{"compound": "cubic Ta2W", "space_group": "No. 227", "method": "DFT-PBE", "formation energy [eV per atom]": 0.4}
{"compound": "orthorhombic Ho4OsCu3", "space_group": "No. 31", "method": "DFT-r2SCAN", "remark": "4f levels left out", "computed band gap [eV]": 0.0}
{"compound": "trigonal Na13Ca2U2P3", "space_group": "No. 164", "method": "PET-OMat, harmonic, on a structure that the potential relaxed and DFT didn't", "lowest optical phonon at Γ (negative if imaginary) by a learned potential [cm⁻¹]": 8, "highest phonon at Γ without the LO shift by a learned potential [cm⁻¹]": 301, "lowest phonon among the waves that double the cell (negative if imaginary) by a learned potential [cm⁻¹]": 3, "most imaginary phonon (negative, or 0 if there is none) by a learned potential [cm⁻¹]": 0, "top of the phonon spectrum by a learned potential [cm⁻¹]": 301, "mean phonon frequency by a learned potential [cm⁻¹]": 116}
{"compound": "Sr2ZnAs2", "space_group": "Cmc21", "method": "DFT-HSE06", "magnetic moment [μB per atom]": 0.0}
{"compound": "CsLiSO4", "space_group": "F-43m", "method": "r2SCAN0", "volume [Å³ per atom]": 17, "measured": "CsLiSO4 (Pnma): volume = 16.19 Å³/atom (diffraction)"}
{"compound": "monoclinic BaPd3O6", "space_group": "No. 12", "method": "r2SCAN+rVV10", "largest atomic moment [μB]": 1.21, "magnetisation [T]": 0.00, "lead of parallel spins over the best other order [meV per magnetic atom]": -7}
{"compound": "half-Heusler TiPdSn", "system": "start: r²SCAN", "method": "GW (G₀W₀@r2SCAN)", "computed band gap [eV]": 0.6}
{"compound": "HgSe", "space_group": "Cmcm", "method": "r2SCAN+D4", "computed band gap [eV]": 1.6, "measured": "HgSe (F-43m): band gap = 0.0 eV (zero-gap material)"}
{"compound": "tetragonal Na2Ba2OTe2", "space_group": "No. 139", "method": "DFT-HSE06", "magnetic moment [μB per atom]": 0.0}
{"compound": "Pt2ZnGa3", "space_group": "P-4m2", "method": "DFT-r2SCAN", "density [g/cm³]": 10.61, "cohesive energy [eV/atom]": 4.14, "states at Fermi level [per eV per atom]": 0.347}
{"compound": "trigonal Mn2Ga2S5", "space_group": "No. 164", "method": "DFT-PBE", "volume [Å³ per atom]": 21}
{"compound": "NaMn2F5", "space_group": "Cmcm", "method": "DFT-HSE06", "narrowing of the HSE06 gap on aligning the spins [eV]": 0.66, "HSE06 gap with parallel spins [eV]": 4.08}
{"compound": "orthorhombic LiYSiO4", "space_group": "No. 63", "method": "DFT-r2SCAN", "magnetic moment [μB per atom]": 0.0}
{"compound": "orthorhombic La2ScNbO7", "space_group": "No. 74", "method": "DFT-r2SCAN", "volume [Å³ per atom]": 14}
{"compound": "CaEuBe3O5", "space_group": "P3", "method": "DFT-r2SCAN", "density [g/cm³]": 4.21, "energy above competing phases [meV/atom]": 78, "cohesive energy [eV/atom]": 5.95}
{"compound": "perovskite CaTcO3", "method": "DFT-PBE", "volume [Å³ per atom]": 12, "measured": "volume = 11.53 Å³/atom (4 K, diffraction)"}
{"compound": "tetragonal Ta2VO6", "space_group": "No. 136", "method": "DFT-PBE", "volume [Å³ per atom]": 12, "measured": "volume = 11.05 Å³/atom (diffraction)"}
{"compound": "CrF3", "space_group": "R-3c", "method": "r2SCAN+U", "density [g/cm³]": 3.90, "energy above competing phases [meV/atom]": -220, "measured": "density = 3.78 g/cm³ (rhombohedral, specific gravity)"}
{"compound": "rhombohedral La2Fe2Co12Pt3", "space_group": "No. 160", "method": "DFT-r2SCAN", "density [g/cm³]": 10.48, "energy above competing phases [meV/atom]": 148, "cohesive energy [eV/atom]": 5.00, "states at Fermi level [per eV per atom]": 0.78}
{"compound": "monoclinic LiLuSi2N4", "space_group": "No. 4", "method": "DFT-r2SCAN", "volume [Å³ per atom]": 11}
{"compound": "tetragonal KLiS", "space_group": "No. 129", "method": "r2SCAN+rVV10", "volume [Å³ per atom]": 21}
{"compound": "rhombohedral MnBO3", "space_group": "No. 148", "method": "DFT-HSE06", "largest atomic moment [μB]": 4.31, "magnetisation [T]": 0.26, "lead of parallel spins over the best other order [meV per magnetic atom]": -3}
{"compound": "orthorhombic CaTaF7", "space_group": "No. 74", "method": "DFT-r2SCAN", "magnetic moment [μB per atom]": 0.0}
{"compound": "trigonal LiMo2S4F", "space_group": "No. 156", "method": "DFT-HSE06", "computed least direct gap [eV]": 1.59}